Sb<sub>2</sub>AsPO<sub>10</sub> (No. 5), +1.5% uniaxial strain along [001]; DFT (PBE); energy relative to the unstrained cell: 1.832 meV/atom; uniaxial stress, positive in tension: 3.224 GPa
IrTi (Pm-3m); PW91; volume: 15.2 Å³ per atom [experiment: IrTi (P4/mmm): volume = 15.21 Å³/atom (diffraction)]
La3YO6 (Pm), -1.5% biaxial strain in the (001) plane; DFT (PBEsol); volume: 15.1 Å³ per atom
Li4Zr2SiGeO10 (P-4m2), on the lattice of Li4Ti2SiGeO10; DFT (PBEsol); computed band gap: 5.01 eV
In<sub>2</sub>Ga<sub>2</sub>SSe<sub>3</sub> (No. 156); PBE+D3(BJ); hole mass (harmonic mean over directions): 0.178 m_e; shear modulus (Hill average): 16.29 GPa; Young's modulus (Hill average): 41.09 GPa; elastic constant C11: 75.45 GPa; elastic constant C12: 22.06 GPa
PbRuO<sub>3</sub> (No. 221), on the lattice of BaRuO3; DFT (PBEsol); density of states within about 0.2 eV of the Fermi level: 0.588 states/eV per atom; spin polarisation near the Fermi level: -3.61 %; largest spin moment on one atom: 0.785 μB
C (Fd-3m); HSE06 hybrid DFT; computed band gap: 5.31 eV [experiment: band gap = 5.6 eV (diamond)]
KCuH<sub>3</sub> (No. 140), +1.2% uniaxial strain along [110]; DFT (PBEsol) (remark: doubtful: the cells may differ in a second way, such as a distortion that only some of them made, so their differences needn't come from the stated change); energy relative to the unstrained cell: -0.319 meV/atom; uniaxial stress, positive in tension: -0.100 GPa
NiZnN<sub>2</sub>Cl<sub>2</sub> (No. 38), at 2 GPa; DFT (PBE); density of states within about 0.2 eV of the Fermi level: 0.421 states/eV per atom
VAsBr (No. 65); r2SCAN meta-GGA; density of states within about 0.4 eV of the Fermi level: 0.474 states/eV per atom; spin polarisation near the Fermi level: 10.38 %
rhombohedral Sb (R-3m); DFT (PBE); volume: 31.8 Å³ per atom [experiment: volume = 29.96 Å³/atom (4 K, diffraction)]
Ge<sub>3</sub>SiO<sub>8</sub> (No. 10), -1% biaxial strain in the (100) plane; PW91; hole mass (harmonic mean over directions): 1.389 m_e; energy relative to the unstrained cell: 2.590 meV/atom; mean in-plane stress, positive in tension: -4.147 GPa